Calculated properties

tetragonal calcium palladium gold arsenide (Ca2Pd3AuAs4) [P-4m2] by r²SCAN => main component V_zz of the EFG tensor at Ca 0.35 ×10²¹ V/m², EFG asymmetry (Ca) 0.62, magnitude of C_Q(Ca) 0.348 MHz, highest NQR transition frequency for Ca 0.072 MHz
monoclinic C10H14S2 [C2/c] by r²SCAN+rVV10 => closest C–H contact distance 1.08 Å, d_NN(C–C) 1.39 Å, closest C–S contact distance 1.80 Å
cubic rubidium zinc nickel fluoride (Rb2ZnNiF6) [Fm-3m] by r²SCAN+U => number of electrons in occupied 2p states per F atom 5.8, centroid of the occupied F 2p PDOS (E_VBM = 0) -2.61 eV
monoclinic thallium actinium selenide (Tl5AcSe4) [C2/m] by r²SCAN+rVV10 => number of electrons in occupied 6s states per Tl atom 1.8, centroid of the occupied Tl 6s PDOS (E_VBM = 0) -4.83 eV, number of electrons in occupied 6p states per Tl atom 1.1, number of electrons in occupied 6d states per Ac atom 1.8, number of electrons in occupied 5f states per Ac atom 0.5, centroid of the occupied Ac 5f PDOS (E_VBM = 0) -2.40 eV
monoclinic ZnAl2Te2Se2 [C2] by r²SCAN+rVV10 shifted to the HSE06 gap => calculated absorption edge offset above E_g 0.41 eV, direct absorption onset at α = 10 μm⁻¹ 3.51 eV, absorption coefficient at 589 nm from direct transitions 0.00 per μm, ideal solar cell efficiency η (thickness L = 0.5 μm, direct absorption) 7.9 %
LaYSc2Co [P4/mmm] by r²SCAN => C11 99.7 GPa, C12 38.5 GPa, C13 35.5 GPa, C33 107 GPa, C44 31.3 GPa, C66 35.8 GPa
tetragonal intermetallic Co4NiAl5 [P4/mmm] by r²SCAN => closest Co–Al contact distance 2.44 Å, closest Ni–Al contact distance 2.48 Å
Pd4AgB [Immm] by r²SCAN => real part of the dielectric constant at a wavelength of 633 nm -8.3, imaginary permittivity ε″ at 633 nm 21
rhombohedral KRh(SeO4)2 [R-3] by r²SCAN => V/N 14.3 Å3/atom
orthorhombic calcium cobalt tin oxide (CaCoSnO4) [Imma] by r²SCAN+U => V/N 13.2 Å3/atom
monoclinic yttrium manganese chromium oxide (Y2MnCrO6) [P21/c] by r²SCAN+U => dE_g/dP 1.2 meV/GPa, calculated V(dE_g/dV) -0.24 eV, calculated change in the smallest direct energy gap per unit volumetric strain -0.89 eV, d ln M/d ln V 0.26, bulk modulus (K) 195 GPa
Pt2MnGa [I4/mmm] by r²SCAN => incompressibility 191 GPa
monoclinic C4H4O2N2 [P21/c] by r²SCAN+rVV10 => magnitude of C_Q(N) 1.70 MHz, highest NQR transition frequency for N 1.37 MHz
tetragonal intermetallic Sc5MgRu4 [P4/mmm] by r²SCAN => wavelength at the reflectance minimum 420 nm, reflectivity at the bottom of the spectral dip 42 %
monoclinic silica (SiO2) [P21/c] by r²SCAN => calculated minimum direct band gap 6.39 eV [lab value: SiO2 (P42/mnm): optical gap = 8.75 eV (single crystal, 290 K, optical absorption threshold)]
Rb2PtClF3 [Amm2] by r²SCAN shifted to the HSE06 gap => n_a(589 nm) 1.64, refractive index along the b axis at 589 nm 1.61, refractive index at 589 nm for light polarized along c 1.69
monoclinic lutetium copper tungsten oxide (LuCuW2O8) [P2/c] by r²SCAN shifted to the HSE06 gap => refractive index along the b axis at 589 nm 2.50, refractive index at 589 nm in a direction 36° from the a axis 2.83, principal index of refraction at λ = 589 nm with vibration direction 11° from c 3.05
orthorhombic barium palladium phosphide (Ba3PdP4) [Immm] by r²SCAN+rVV10 => main component V_zz of the EFG tensor at P 8.60 ×10²¹ V/m², EFG asymmetry (P) 0.67
tetragonal intermetallic Ca2RhAu [P4/mmm] by r²SCAN => orbital-resolved DOS at E_F for Ca 3d (eV⁻¹ per Ca atom) 0.18, orbital-resolved DOS at E_F for Rh 4d (eV⁻¹ per Rh atom) 0.21, orbital-resolved DOS at E_F for Au 5d (eV⁻¹ per Au atom) 0.020
Mg14ZnCrO16 [Pmmm] by r²SCAN+U => incompressibility 168 GPa
rhombohedral magnesium tin telluride (MgSn4Te5) [R-3m] by r²SCAN+rVV10 => V/N 30.7 Å3/atom
NSe2 [P1] by r²SCAN+rVV10 shifted to the HSE06 gap => calculated absorption edge offset above E_g 0.06 eV, direct absorption onset at α = 10 μm⁻¹ 2.77 eV, ideal solar cell efficiency η (thickness L = 0.5 μm, direct absorption) 26.2 %
monoclinic C6H13NO4 [P2/c] by r²SCAN+rVV10 shifted to the HSE06 gap => direct absorption onset at α = 1 μm⁻¹ 5.71 eV, calculated absorption edge offset above E_g 0.25 eV, direct absorption onset at α = 10 μm⁻¹ 7.05 eV, absorption coefficient at 589 nm from direct transitions 0.00 per μm, ideal solar cell efficiency η (thickness L = 0.5 μm, direct absorption) 0.0 %
monoclinic barium iron rhenium oxide (Ba4FeRe2O12) [C2/m] by r²SCAN+U => paramagnetic Curie–Weiss temperature -32 K
cubic bismuth silicon oxide (Bi12SiO20) [I23] by HSE06 => calculated minimum direct band gap 4.05 eV, calculated electronic band gap E_g with SOC included 3.39 eV, calculated min. direct gap (incl. SOC) 3.47 eV [lab value: band gap = 3.25 eV (sillenite, single crystal)]
tetragonal Ba2USe2S2 [I4/mmm] by r²SCAN+rVV10 => interband imaginary permittivity ε″ at 3 eV 3.5, interband imaginary permittivity ε″ at 5 eV 6.0
triclinic cerium zirconium oxide (CeZr7O16) [P1] by r²SCAN shifted to the HSE06 gap => direct absorption onset at α = 1 μm⁻¹ 3.99 eV, calculated absorption edge offset above E_g 0.13 eV, direct absorption onset at α = 10 μm⁻¹ 4.47 eV, absorption coefficient at 589 nm from direct transitions 0.00 per μm, ideal solar cell efficiency η (thickness L = 0.5 μm, direct absorption) 0.0 %
monoclinic cadmium gallium chloride (CdGaCl5) [C2/c] by r²SCAN+rVV10 shifted to the HSE06 gap => zero-frequency electronic refractive index 1.77, ion-clamped dielectric constant 3.12, n at 589 nm 1.80, long-wavelength Δn 0.045, Δn(589 nm) 0.049, Abbe number V_d 33
TiGeVO6 [P42nm] by r²SCAN+U => dE_g/dP 0.5 meV/GPa, calculated V(dE_g/dV) -0.12 eV, calculated change in the smallest direct energy gap per unit volumetric strain -0.12 eV, d ln M/d ln V 0.55, bulk modulus (K) 247 GPa
rhombohedral lithium scandium rhodium oxide (Li3Sc3RhO8) [R-3m] by r²SCAN shifted to the HSE06 gap => calculated absorption edge offset above E_g 0.08 eV, direct absorption onset at α = 10 μm⁻¹ 1.95 eV, ideal solar cell efficiency η (thickness L = 0.5 μm, direct absorption) 19.2 %
monoclinic C4H8N2O3 [P21/c] by r²SCAN+rVV10 => V/N 8.0 Å3/atom [lab value: volume = 8.33 Å³/atom (100 K, diffraction)]
Y2Ir4AlSn3 [P-4m2] by r²SCAN => V/N 20.2 Å3/atom